Calculated properties

yttrium indium aluminum nitride YInAlN3 [P21, monoclinic], strained +1.2% in shear between [100] and [010] | mBJ | theoretical direct band gap 3.371 eV
mercury telluride HgTe [F-43m, cubic] | PBEsol | a-axis lattice constant 6.526 Å | mass per unit volume 7.842 g cm⁻³ | nearest-neighbor distance averaged over all atoms 2.826 Å [expt.: a = 6.43 Å (zincblende, 298 K), density 8.079 g/cm³ (single crystal, 290 K)]
vanadium niobium oxide VNbO4 [Pmma, orthorhombic], uniaxial [010] strain of -1.5% | PBE | electronic density of states near the Fermi level (within about 0.4 eV) 0.414 states/eV per atom | spin polarization P close to the Fermi level 50.37 % | maximum site-projected spin moment 1.079 Bohr magnetons | energy difference ΔE with respect to the unstrained lattice 2.420 meV/atom | uniaxial stress (tension positive) -2.765 GPa
pyrite-type RuO2 | r2SCAN | volume per atom 9.4 Å³/atom [expt.: RuO2 (P42/mnm): volume 10.46 Å³/atom (diffraction)]
manganese nickel germanide MnNi2Ge2 [Cmcm, orthorhombic], -1% isotropic strain within the (100) plane | LDA (remark: doubtful) | volume per atom 12.6 Å³/atom
CrB-type YSi, biaxially strained by +2.4% in the (100) plane, cell otherwise fixed | MS2 | electronic density of states near the Fermi level (within about 0.2 eV) 0.522 states/eV per atom | Fermi-surface average of v_F 4.488 10⁵ m/s
tungsten titanium ruthenium oxide W2TiRuO8 [Pm, monoclinic] | PET-OMAD-S (machine-learned potential) (remark: without LO-TO splitting) | maximum zone-center phonon frequency (no LO-TO splitting) 758 cm-1
Zn5HgTe6 [P3m1] | MACE-MPA-0 (machine-learned potential) | Hill shear modulus 19.30 GPa | Young's modulus E in the Hill approximation 50.58 GPa | elastic modulus C11 71.59 GPa | elastic modulus C12 35.49 GPa | elastic modulus C13 25.42 GPa | elastic modulus C33 84.96 GPa